Calculated properties

crystal & symmetry & case & method & remark & result & experiment \\
\hline
cubic antiperovskite Li$_{3}$OCl & - & - & r2SCAN+rVV10 & - & magnetic moment 0.00 μB/atom & - \\
Mg5SeS4 & I4/mmm & (112) surface & r2SCAN meta-GGA & - & surface energy 0.52 J/m2 & - \\
columbite-type SnO$_{2}$ & - & - & HSE06 hybrid DFT & - & computed least direct gap 3.22 eV; computed band gap with spin-orbit coupling 3.22 eV; density 7.07 g/cm³; energy above competing phases 19 meV/atom & SnO2 (Pbcn): band gap 3.74 eV (film, optical transmission); SnO2 (cassiterite, P42/mnm): density 6.9 g/cm³ (average for mineral) \\
Cr$_{5}$N$_{6}$ & P6$_{3}$/mcm & P interstitial & r2SCAN+U & - & binding energy of one added P atom 0.63 eV; volume that one added P atom takes up 15.1 Å³; change of the cell's net moment with one P atom added 3.07 μB & - \\
FeSb2O4 & P42/mbc & - & r2SCAN+U & - & largest atomic moment 3.47 μB; magnetisation 0.00 T; lead of parallel spins over the best other order -16 meV per magnetic atom & ordered moment 3.8 μB (for Fe, 4.2 K, neutron powder diffraction) \\
ScO & Pmmn & - & r2SCAN meta-GGA & - & elongation of the equilibrium shape 1; flatness of the equilibrium shape 1.04; share of the equilibrium shape on its main form of face 52 %; mean surface energy of the equilibrium shape 0.972 J/m²; formation energy of a 5 nm particle -3.016 eV per atom; sphericity of the equilibrium shape 0.86 & - \\
Ti$_{3}$AlB$_{4}$ & P$\bar{6}$m2 & - & r2SCAN+rVV10 & - & magnetic moment 0.00 μB/atom & - \\
CaZn(CO$_{3}$)$_{2}$ & R$\bar{3}$ & - & r2SCAN meta-GGA & - & formation energy -2.00 eV/atom & - \\
CdI2-type SiS$_{2}$ & - & - & rev-vdW-DF2 & - & density 2.80 g/cm³; energy above competing phases 59 meV/atom & SiS2 (Ibam): density 2020 kg/m³ (298 K) \\
CdSnF$_{6}$ & R$\bar{3}$ & (01$\bar{1}$2) surface plane & r2SCAN+rVV10 & - & semilocal electron affinity 5.73 eV; semilocal ionisation energy 10.55 eV & - \\
La$_{2}$InN & P6$_{3}$/mmc & - & r2SCAN meta-GGA & - & volume 25.7 Å³/atom & - \\
ferroelectric LiNbO3 & R3c & - & HSE06 hybrid DFT & - & computed least direct gap 5.10 eV; computed band gap with spin-orbit coupling 4.99 eV & smallest direct gap 4.0 eV (single crystal, 298 K, direct transition), band gap 4.0 eV (approximate value) \\
CsAlO$_{2}$ & Fd$\bar{3}$m & - & HSE06 hybrid DFT & - & computed least direct gap 6.15 eV; density 4.75 g/cm³; energy above competing phases -147 meV/atom & - \\
Pt$_{3}$SnBi$_{2}$ & Cmcm & - & r2SCAN+rVV10 & - & bulk modulus 130 GPa & - \\
LaAu$_{2}$Zn$_{4}$ & P4$_{2}$/mnm & neutral Zn vacancy & r2SCAN meta-GGA & - & change of the net moment by a vacancy 0.00 μB & - \\
Mn$_{3}$CoRu$_{2}$As$_{3}$ & Amm2 & - & r2SCAN meta-GGA & - & volume 14.2 Å³/atom & - \\
CaTi2Ir2 & I4/mmm & (101) surface & r2SCAN+rVV10 & - & surface energy 1.91 J/m2 & - \\
RbNa3Li12Ge4O16 & I4/m & (101) surface & r2SCAN meta-GGA & may be polar & surface energy 0.81 J/m2 & - \\
Sr$_{3}$Ni$_{7}$N$_{4}$ & Immm & - & r2SCAN meta-GGA & - & bulk modulus 108 GPa & - \\
Ti3Al2O & P4132 & - & r2SCAN+rVV10 & - & volume 13.5 Å³/atom & - \\
Tl4V2O7 & P-3m1 & - & r2SCAN+rVV10 & - & computed band gap 2.54 eV & - \\
zinc-blende GaAs & F-43m & Cd on Ga's site & the study of a defect (r2SCAN, against HSE06's band edges) & - & defect's formation energy in mid-gap, under the growth that favours it 0.33 eV & - \\
ZrNb$_{3}$C$_{4}$ & R$\bar{3}$m & - & r2SCAN meta-GGA & - & density 7.44 g/cm³; energy above competing phases 9 meV/atom; cohesive energy 7.66 eV/atom; states at Fermi level 0.34 per eV per atom & - \\
ZrCr$_{5}$P$_{3}$ & P2$_{1}$/m & (21$\bar{2}$) surface plane & r2SCAN meta-GGA & - & surface energy 1.42 J/m2 & - \\